{"compound": "PbSi₄C", "space_group": "P3m1", "method": "DFT-LDA", "volume [Å³/atom]": 17.8}
{"compound": "Lu₂MoWN₆", "space_group": "R3", "method": "r2SCAN+rVV10", "remark": "doubtful", "hole mass (harmonic mean over directions) [m_e]": 0.931}
{"compound": "CO2", "space_group": "Pnma", "method": "DD-r2SCANH", "calculated band gap [eV]": 12.03}
{"compound": "IBr3", "space_group": "P-1", "system": "at 1 GPa", "method": "HSE06+D3", "calculated band gap [eV]": 2.02}
{"compound": "Hf₅MoRu₄", "space_group": "P4/mmm", "method": "vdW-DF-cx", "volume [Å³/atom]": 16.9}
{"compound": "TiAg6Al5", "space_group": "Cmmm", "method": "WC", "density of states within about 0.4 eV of the Fermi level [states/eV per atom]": 0.451}
{"compound": "Ga3AlN2As2", "space_group": "Pm", "method": "r2SCAN meta-GGA", "reflectance at 589 nm [%]": 29.14, "refractive index at 589 nm": 3.324, "extinction coefficient at 589 nm": 0.263, "refractive index at 193 nm": 1.974, "extinction coefficient at 193 nm": 2.500}
{"compound": "cherepanovite (rhodium monoarsenide)", "system": "+1.6% [001] uniaxial strain", "method": "DFT (PBEsol)", "volume [Å³/atom]": 15.4, "observed": "unstrained RhAs (Pnma): volume = 15.09 Å³/atom (diffraction)"}
{"compound": "RbSO4F", "space_group": "P-1", "method": "HSE06 hybrid DFT", "calculated band gap [eV]": 4.89}
{"compound": "BaCaSr₂Zn₂Bi₄", "space_group": "Cm", "system": "biaxially strained by -1.5% in the (001) plane", "method": "r2SCAN meta-GGA", "energy relative to the unstrained cell [meV/atom]": 2.954, "mean in-plane stress, positive in tension [GPa]": -0.888}
{"compound": "SnGeC4", "space_group": "P-3m1", "method": "r2SCAN meta-GGA", "density [g/cm³]": 6.062, "mean distance to the nearest neighbour [Å]": 1.797, "lattice constant a [Å]": 2.699, "lattice constant c [Å]": 20.78, "mean distance from the C site to its 4 nearest neighbours [Å]": 1.691}
{"compound": "Hf₃PdCoNiAl₃", "space_group": "P6̄", "method": "DFT (PBEsol)", "volume [Å³/atom]": 15.7}
{"compound": "Re₂VS₄Se₂", "space_group": "P3m1", "method": "optB88-vdW", "magnetic moment [μB/atom]": 0.09}
{"compound": "Fe₄Co₆NiPd₅", "space_group": "P1̄", "method": "vdW-DF2", "magnetic moment [μB/atom]": 1.44}
{"compound": "Ti₃Ga₄", "space_group": "Immm", "method": "DFT (PBEsol)", "density of states within about 0.2 eV of the Fermi level [states/eV per atom]": 0.516}
{"compound": "C₄H₅N₃O₂", "space_group": "P1", "system": "+2% [010] uniaxial strain", "method": "DFT-LDA", "hole mass (harmonic mean over directions) [m_e]": 1.800}
{"compound": "In2AlSe4", "space_group": "P-421m", "method": "r2SCAN meta-GGA", "volume [Å³/atom]": 29.0}
{"compound": "TiRuRhAl", "space_group": "F4̄3m", "method": "PET-OMat-S (machine-learned potential)", "volume [Å³/atom]": 14.1}
{"compound": "RhNi₃", "space_group": "Pmmn", "method": "r2SCAN meta-GGA", "lowest optical phonon at the zone centre (negative if imaginary) [cm⁻¹]": 122.0}
{"compound": "Co₂Pt₂Ni₃", "space_group": "Cm", "method": "HISS", "calculated band gap [eV]": 0.00}
{"compound": "Sr₂CdZnO₂S₂", "space_group": "P3m1", "method": "r2SCAN+rVV10", "elastic Debye temperature [K]": 311.5}
{"compound": "CdMnSi", "space_group": "P4/nmm", "method": "HSEsol", "volume [Å³/atom]": 17.8}
{"compound": "Pd₈In", "space_group": "I4/mmm", "method": "PET-OMat-S (machine-learned potential)", "shear modulus (Hill average) [GPa]": 38.04, "Young's modulus (Hill average) [GPa]": 105.0, "elastic constant C11 [GPa]": 223.9, "elastic constant C12 [GPa]": 86.16, "elastic constant C13 [GPa]": 131.3, "elastic constant C33 [GPa]": 170.2}
{"compound": "Cu₂GeS₃ (copper germanium sulfide)", "space_group": "Imm2", "system": "biaxially strained by +1% in the (001) plane", "method": "HSE06 hybrid DFT", "remark": "doubtful", "calculated smallest direct gap [eV]": 0.645, "observed": "unstrained Cu2GeS3 (Cc): band gap = 1.59 eV (exciton photoluminescence)"}
{"compound": "Ge3Pb4C3", "space_group": "R3m", "method": "DFT (PBEsol)", "volume [Å³/atom]": 21.0}
{"compound": "Ba₂Ga₇Sn", "space_group": "P4̄m2", "method": "DFT-LDA", "remark": "doubtful: it includes the strain energy of another functional's geometry", "formation energy [eV/atom]": -0.50}
{"compound": "AgCdSbS₄", "space_group": "I4̄", "system": "at the lattice parameters of AgCdPS₄", "method": "EV93", "calculated band gap [eV]": 1.43}
{"compound": "chalcopyrite silver gallium telluride", "method": "DFT-LDA", "remark": "doubtful: the gap is so narrow that the bands may be inverted", "electron effective mass [m_e]": 0.03}
{"compound": "Cd3Zn2Te5", "space_group": "Cm", "method": "DSH", "calculated smallest direct gap [eV]": 1.904, "observed": "Zn0.40Cd0.60Te (alloy, F-43m): band gap = 1.84 eV (film, 4.5 K, exciton photoluminescence plus binding energy)"}
{"compound": "ordered Ni₃Zn₀.₅Cd₀.₅", "space_group": "P6̄m2", "method": "v2-sregTM", "magnetic moment [μB/atom]": 0.33}
{"compound": "CAtN", "space_group": "R3m", "method": "r2SCAN+D3(BJ)", "calculated band gap [eV]": 4.04}
{"compound": "BaSr3O8", "space_group": "Fmmm", "system": "-3% uniaxial strain along [001]", "method": "DFT (PBEsol)", "energy relative to the unstrained cell [meV/atom]": 9.411, "uniaxial stress, positive in tension [GPa]": -6.568}